Computed values

Compound, Symmetry, Case, experimental value, Theory, Remark, Result
NiCu2, -, "film with its surfaces parallel to the (010) planes, about 7 Å thick, with Ag for the outermost Cu", -, DFT-PBE, -, WF 4.62 eV
hexagonal ordered Sn1.5Si1.5N4, P-6, "O(N) center (next to 3 Si), 1 in 16", -, PBEsol0, -, computed largest energy gap near the Fermi level 2.112 eV; computed energy separation between the highest filled and lowest empty states 0.000 eV
trigonal Cd2In2O5, P-3m1, "2D sheet, 1 layer", -, HSE06@PBE, -, computed minimum vertical band gap 1.967 eV
hexagonal WSe2, P63/mmc, "neutral Li(i) center, under -4.5% of biaxial strain in the (0001) plane, 24-atom cell, Se-rich", -, PET-OMat-S+D3(BJ) (machine-learned potential), -, defect formation energy -0.52 eV
monoclinic ordered Sn0.5Ge0.5O2, P2, -, -, r2SCAN+D3(BJ), doubtful: it includes the strain energy of another functional's geometry, enthalpy of formation -1.64 eV/atom
fluorite CdF2(111), Fm-3m, 15.9 Å film, "CdF2 (Fm-3m): ionisation energy = 11.7 eV (photoemission threshold, UPS)", HSE06@PBE, -, valence band maximum below the vacuum level 9.98 eV
alpha-Ta2C, P-3m1, -, "formation enthalpy = -200.4 kJ/mol (powder, 298 K, torsion-effusion CO equilibrium pressures at 1740-1900 K)", DFT-r2SCAN, -, enthalpy of formation -0.72 eV/atom
rhombohedral Cd2Al3CrS8, R-3m, "neutral V(S) center (next to 3 Al and 1 Cd), 28-atom cell", -, DFT-HSE06, -, computed largest energy gap near the Fermi level 1.310 eV; computed energy separation between the highest filled and lowest empty states 1.310 eV; total magnetization of the cell 6 Bohr magnetons; maximum site-projected spin moment 2.876 Bohr magnetons